DFT results

Formula  Space group  Functional  Result  experiment
stannite CuZn2GaSe4  -  Boltzmann equation in the hybrid HSE06  share of the lattice thermal conductivity that is tunnelling between modes at 300 K by the Boltzmann equation in HSE06 1.93 %; ratio of the best direction's lattice thermal conductivity to the worst's at 300 K by the Boltzmann equation in HSE06 1.14; lattice thermal conductivity in its worst direction at 300 K by the Boltzmann equation in HSE06 8.12 W/(m K); mean width of the phonons, as a share of their frequency, in HSE06 at 300 K 1.4 %; mean lattice thermal conductivity at 300 K by the Boltzmann equation in HSE06 8.50 W/(m K)  -
MgBeSe2  #122  Boltzmann equation in the hybrid HSE06  share of the lattice thermal conductivity that is tunnelling between modes at 300 K by the Boltzmann equation in HSE06 0.75 %; ratio of the best direction's lattice thermal conductivity to the worst's at 300 K by the Boltzmann equation in HSE06 1.16; lattice thermal conductivity in its worst direction at 300 K by the Boltzmann equation in HSE06 17.32 W/(m K); mean width of the phonons, as a share of their frequency, at 300 K by the Boltzmann equation in HSE06 0.59 %; mean lattice thermal conductivity at 300 K by the Boltzmann equation in HSE06 19.14 W/(m K); mean lattice thermal conductivity in HSE06 at 300 K in grains of 20 nm 4.17 W/(m K)  -
rhombohedral perovskite LaAlO3  -  Boltzmann equation in the hybrid HSE06  share of the lattice thermal conductivity that is tunnelling between modes at 300 K by the Boltzmann equation in HSE06 8.16 %; ratio of the best direction's lattice thermal conductivity to the worst's at 300 K by the Boltzmann equation in HSE06 1.33; lattice thermal conductivity in its worst direction at 300 K by the Boltzmann equation in HSE06 8.07 W/(m K); mean width of the phonons, as a share of their frequency, at 300 K by the Boltzmann equation in HSE06 2.17 %; mean lattice thermal conductivity in HSE06 at 300 K 8.96 W/(m K)  thermal conductivity = 11.5 W/(m K) (295 K, dc heated bar)
InO  #139  Boltzmann equation in the hybrid HSE06  share of the lattice thermal conductivity that is tunnelling between modes at 300 K by the Boltzmann equation in HSE06 1.00 %; ratio of the best direction's lattice thermal conductivity to the worst's at 300 K by the Boltzmann equation in HSE06 1.18; lattice thermal conductivity in its worst direction at 300 K by the Boltzmann equation in HSE06 20.25 W/(m K); mean width of the phonons, as a share of their frequency, at 300 K by the Boltzmann equation in HSE06 2.10 %; mean lattice thermal conductivity in HSE06 at 300 K 22.7 W/(m K)  -
CrGeSbO6  #102  Boltzmann equation in the hybrid HSE06  share of the lattice thermal conductivity that is tunnelling between modes at 300 K by the Boltzmann equation in HSE06 1.01 %; mean width of the phonons, as a share of their frequency, in HSE06 at 300 K 0.7 %  -
AgIn5Te8  #111  Boltzmann equation in the hybrid HSE06  share of the lattice thermal conductivity that is tunnelling between modes at 300 K by the Boltzmann equation in HSE06 3.84 %; ratio of the best direction's lattice thermal conductivity to the worst's at 300 K by the Boltzmann equation in HSE06 1.93; lattice thermal conductivity in HSE06 at 300 K in the worst direction 1.28 W/(m K); mean width of the phonons, as a share of their frequency, at 300 K by the Boltzmann equation in HSE06 1.54 %; mean lattice thermal conductivity at 300 K by the Boltzmann equation in HSE06 2.07 W/(m K)  thermal conductivity = 1.08 W/(m K) (polycrystal, 295 K, laser flash)
Sr3SbBO3  #194  Boltzmann equation in the hybrid HSE06  share of the lattice thermal conductivity that is tunnelling between modes at 300 K by the Boltzmann equation in HSE06 5.87 %; ratio of the lattice thermal conductivity in HSE06 at 300 K in the best direction to that in the worst 1.02; lattice thermal conductivity in HSE06 at 300 K in the worst direction 2.53 W/(m K); mean width of the phonons, as a share of their frequency, in HSE06 at 300 K 2.5 %; mean lattice thermal conductivity at 300 K by the Boltzmann equation in HSE06 2.56 W/(m K)  -
ZnGaAsS  #160  Boltzmann equation in the hybrid HSE06  share of the lattice thermal conductivity that is tunnelling between modes at 300 K by the Boltzmann equation in HSE06 0.52 %; ratio of the best direction's lattice thermal conductivity to the worst's at 300 K by the Boltzmann equation in HSE06 1.03; lattice thermal conductivity in its worst direction at 300 K by the Boltzmann equation in HSE06 19.64 W/(m K); mean width of the phonons, as a share of their frequency, at 300 K by the Boltzmann equation in HSE06 1.41 %; mean lattice thermal conductivity at 300 K by the Boltzmann equation in HSE06 19.98 W/(m K); mean lattice thermal conductivity in HSE06 at 300 K in grains of 20 nm 3.78 W/(m K)  -